Simulation summary

When tetragonal Ag₆CaSb₂ (P4/mmm, no. 123) is calculated with DFT-HSE06, the volume per atom is 22 A^3/atom.
When trigonal Hg₆Sr₂RaAs₆ (P-31m, no. 162) is calculated with DFT-PBEsol, the volume per atom is 26 A^3/atom.
When tetragonal CuGeBi₂ (I-42d, no. 122) is calculated with DFT-PBEsol, the volume per atom is 29 A^3/atom.
We ran CHGNet 0.3.0 (machine-learned potential) on 9R-barium metasilicate (-1.5% isotropic strain within the (0001) plane) and found that its volume per atom is 12 A^3/atom.
When monoclinic molybdenum diselenide (C2/m, no. 12) (+0.75% isotropic strain within the (100) plane) is calculated with DFT (LDA), the volume per atom is 20 A^3/atom.
We ran DFT-r2SCAN on monoclinic Ag₂SiS₃ (P2₁/c, no. 14) and found that its volume per atom is 21 A^3/atom.
We ran DFT-HSE06 on orthorhombic Nb₆BaO₁₆ (Amm2, no. 38) and found that its volume per atom is 13 A^3/atom.
We ran DFT-PBEsol on trigonal Ga₂Al₂P₃As (P3m1, no. 156) and found that its volume per atom is 21 A^3/atom.
We ran r2SCAN+D3(BJ) on monoclinic C₅H₅BO₄ (P2₁/c, no. 14) and found that its volume per atom is 9 A^3/atom. As measured, C5H5BO4 (P21/c) has a volume of 10.04 Å³/atom (100 K, diffraction).
When cubic TaHfF₆ (Fm-3m, no. 225) is calculated with PET-OMat-S (machine-learned potential), the volume per atom is 19 A^3/atom.
When YAgSe2 (C2/m) is calculated with DFT-PBEsol, the volume per atom is 25 A^3/atom.
We ran DFT-PBEsol on Cu2AlGaSe4 (I-4) and found that its volume per atom is 21 A^3/atom.
We ran DFT-HSE06 on perovskite NbSrNO₂ and found that its volume per atom is 13 A^3/atom.
When chrysene (C₁₈H₁₂) (under 1 GPa pressure) is calculated with rVV10, the volume per atom is 9 A^3/atom. Experiment gives C18H12 (C2/c) at ambient pressure a volume of 9.49 Å³/atom (125 K, diffraction).
We ran DFT-PBEsol on rhombohedral Mg₅Cd₃Te₈ (R3m, no. 160) and found that its volume per atom is 34 A^3/atom.
We ran r2SCAN+D4 on C10H6N2O4 (P-1) (at 4.5 GPa) and found that its volume per atom is 8 A^3/atom. Measurements on C10H6N2O4 (P-1) at ambient pressure find a volume of 10.78 Å³/atom (diffraction).
We ran DFT-r2SCAN on TiW2NiSi4 (Pm) (+1.2% uniaxial strain along [010]) and found that its volume per atom is 14 A^3/atom.
When hexagonal IrGa₆TeSe (P-62c, no. 190) is calculated with DFT-r2SCAN, the volume per atom is 20 A^3/atom.
We ran N12 on rhombohedral PdLa₂ (R-3m, no. 166) and found that its volume per atom is 31 A^3/atom.
We ran DFT-r2SCAN on orthorhombic SnGaIrCa (Cmc2₁, no. 36) (under 2 GPa pressure) and found that its volume per atom is 20 A^3/atom.
When tetragonal Au₂NpSi₂ (I4/mmm, no. 139) is calculated with DFT-PBEsol, the volume per atom is 18 A^3/atom. Experimentally, it has a volume of 18.44 Å³/atom (diffraction).
We ran r2SCAN+D3(BJ) on trigonal TaHfSe₄ (P-3m1, no. 164) and found that its volume per atom is 24 A^3/atom.
When delafossite CoPdO₂ (uniaxial strain ε = +1% along [0001]) is calculated with DFT-HSE06, the volume per atom is 10 A^3/atom.
We ran SevenNet-l3i5 (machine-learned potential) on orthorhombic Al₅AgNi₂ (Imm2, no. 44) and found that its volume per atom is 14 A^3/atom.
When Cd3HgZn4Se8 (R3m) is calculated with SevenNet-0 (machine-learned potential), the volume per atom is 27 A^3/atom.
We ran DFT-HSE06 on Li7Ni2 (P-31m) and found that its volume per atom is 15 A^3/atom.
We ran PET-MAD-S 1.6 (machine-learned potential) on tetragonal PbTi₈ (I4/mmm, no. 139) and found that its volume per atom is 18 A^3/atom.
We ran DFT-PBEsol on rhombohedral MoCdF₆ (R-3, no. 148) (+0.8% isotropic strain within the (0001) plane) and found that its volume per atom is 16 A^3/atom.
When cubic LaO₂ (Fm-3m, no. 225) is calculated with DFT-PBEsol, the volume per atom is 15 A^3/atom.
When monoclinic Sn₂NbSe₆ (C2/m, no. 12) is calculated with rev-vdW-DF2, the volume per atom is 25 A^3/atom.
We ran DFT-r2SCAN on orthorhombic Ta₃TiB₄ (Pmm2, no. 25) (uniaxial strain ε = +2.4% along [001]) and found that its volume per atom is 11 A^3/atom.
When tetragonal ZnMnZr₂ (P4/mmm, no. 123) (under 2.5 GPa pressure) is calculated with DFT-HSE06, the volume per atom is 17 A^3/atom.